First-principles data

In the lab, HfSe2 (P-3m1) shows a band gap of 1.13 eV (n-type). 1T-HfSe2 (space group P-3m1) was studied in rev-vdW-DF2 (remark: doubtful: two programs disagree under rev-vdW-DF2), where its computed bandgap energy equals 0.34 eV. Tl5AgO2Te (space group P4/mmm) was studied in r²SCAN, where its E_form equals -0.34 eV per atom. Experimentally, AgSbTe2 (P4/mmm) has a volume of 27.91 Å³/atom (293 K, diffraction). Within r²SCAN, silver antimony telluride (space group Amm2) is found to have an atomic volume of 28.0 A^3/atom. Within r2SCAN+D4, C2Br3N (space group P21/c) (at p = 1.5 GPa) is found to have an atomic volume of 21.4 A^3/atom. Mn2CrTe6 (space group C2/m) (cell parameters taken from V2CrTe6) was studied in rev-vdW-DF2, where its net spin moment equals 0.85 μB/atom. Within MACE-MPA-0 (machine-learned potential), Mn6NiBi2 (space group P-62m) (-3% biaxial strain in the (10-10) plane) is found to have a strain energy of 7.051 meV per atom and an avg. in-plane stress (+ = tension) of -2.382 GPa. VFe2Al (space group Fm-3m) ((001) plane strained biaxially by +1%, remaining dimensions unchanged) was studied in r²SCAN, where its computed bandgap energy equals 0.20 eV. Within PBEsol, Ca2CdPBi (space group Cmc21) is found to have an atomic volume of 26.2 A^3/atom. Within rVV10, C6Br4F8N2O6 (space group P-1) is found to have a bulk modulus of 9 GPa. Ba3SrNi2P2O12 (space group P-4m2) was studied in PBEsol, where its atomic volume equals 11.7 A^3/atom. Au4Ag (space group I4/m) was studied in PBEsol, where its atomic volume equals 16.9 A^3/atom. In the lab, unstrained InS (orthorhombic, Pnnm) shows a band gap of 2.11 eV (single crystal, 10 K, optical absorption). indium monosulfide (space group Pnnm) (+3% shear, axes [010] and [001]) was studied in HSE06, where its computed bandgap energy equals 2.21 eV.